DFT results

crystal	space group	system	functional	remark	result	expt.
Cu3NiRu	I4mm, no. 107	-	r2SCAN meta-GGA	-	unit-cell parameter a 2.526 angstrom; lattice constant c 18.45 angstrom; crystal density 9.885 g/cm³; mean NN distance 2.501 angstrom; minimum first-shell coordination distance d_min of Ni 2.476 angstrom; maximum distance from Ni to its first-shell neighbors 2.526 angstrom	-
Co2AgCu3	Pm	-	EAM (force field)	-	V/N 13 Å3/atom	-
SnF2	Fm-3m, no. 225	-	MS2	-	calculated bandgap 3.2 eV	-
WSSe	P3m1	-	GFN1-xTB (tight binding)	-	V/N 18 Å3/atom	-
HfZrO4	I-4m2, no. 119	-	HSE06@PBE	-	calculated bandgap 6.0 eV	-
HfZr3O8	P-4m2, no. 115	biaxially strained by +2.25% in the (001) plane	r2SCAN meta-GGA	-	calculated bandgap 4.2 eV	-
Ga2AlSb3Se9	-	free-standing 2D crystal	HSE06 hybrid DFT	doubtful	electron affinity 4.8 eV	-
YNaCs2Cl6	P4/mmm, no. 123	P4/mmm chemical order, 33% hetero-pairs	PET-OMat-S (machine-learned potential)	-	V/N 33 Å3/atom	YNaCs2Cl6 (Fm-3m): volume = 30.97 Å³/atom (diffraction)
HgNaP	P63mc, no. 186	-	PET-OMAD-S (machine-learned potential)	-	V/N 25 Å3/atom	-
VNb4ZrN6	P3m1, no. 156	under 4 GPa pressure	DFT (PBE)	-	D(E) averaged from about 0.4 eV below to about 0.4 eV above EF 0.524 states/eV per atom	-
Ta3NbTi2C6	C2	at 10 GPa	optB88-vdW	-	calculated bandgap 0.0 eV	-
HfNbRe2	C2/m	-	r2SCAN meta-GGA	-	crystal density 16.08 g/cm³; mean NN distance 2.743 angstrom; unit-cell parameter a 5.623 angstrom; cell parameter along the b axis 8.900 angstrom; lattice constant c 2.844 angstrom; interaxial angle β in the conventional cell 110.9 degrees	-
CuPt-ordered Ga2PAs	R3m	-	DFT (PBEsol)	-	lowest zone-centre optic mode frequency (negative when imaginary) 68.63 cm⁻¹	-
Ge4N4OS	Cm, no. 8	-2% [010] uniaxial strain	SevenNet-0 (machine-learned potential)	-	V/N 15 Å3/atom	-
GeSe	-	free-standing 2D crystal, in-plane εxx = εyy = +1%	DFT (PBEsol)	-	strain energy per atom 1.361 meV per atom; mean in-plane 2D stress (positive = tensile) 0.673 N/m	-
Cu2LaSi2	I4/mmm, no. 139	uniaxially strained by +4.5% along [110], zero transverse strain	DFT (PBEsol)	doubtful	stress along the uniaxial loading direction (positive for tension) 7.297 GPa	-
Ruddlesden–Popper NiK2F4	-	+3.38% shear, axes [100] and [001]	DFT (PBEsol)	-	highest spin moment of any atom 1.537 μ_B; strain energy per atom 0.919 meV per atom; shear stress τ 0.593 GPa	unstrained NiK2F4 (NiK2F4 type, I4/mmm): ordered moment = 2 μB (for Ni)
Ti3HfSi3Ge	Pm, no. 6	-	PET-OMAD-S (machine-learned potential)	-	modulus of rigidity (Hill average) 81.18 GPa; Young's modulus (Voigt–Reuss–Hill average) 204.2 GPa; Voigt-Reuss-Hill Poisson ratio ν_VRH 0.258; aggregate compressional wave velocity VP 6.205 km s⁻¹; vt (polycrystal) 3.545 km s⁻¹; θD from the mean sound velocity 471.5 K	-
PbCdAu3	P3m1, no. 156	-1% [11-20] uniaxial strain	DFT (PBEsol)	-	⟨ε⊥⟩ 0.491 %	-
PbInLi2	Fm-3m, no. 225	biaxially strained by +1% in the (001) plane	DFT (PBEsol)	-	V/N 20 Å3/atom	-
CdLaLiP2	Pmmm, no. 47	-	PET-OMat-S (machine-learned potential)	-	heat of formation -0.8 eV/atom	-
PtTe2	-	free-standing 2D crystal	DFT (PBE)	-	ionisation energy 4.8 eV	-
ZnMgO2	Pmm2, no. 25	ordered Pmm2 structure	DFT (PBE)	doubtful: it includes the strain energy of another functional's geometry	relative energy vs. Pm ordering 4.117 meV per atom	-
CoRhLu2C2	Pmmm, no. 47	biaxially strained by +0.75% in the (100) plane	DFT (PBEsol)	-	calculated bandgap 0.0 eV	-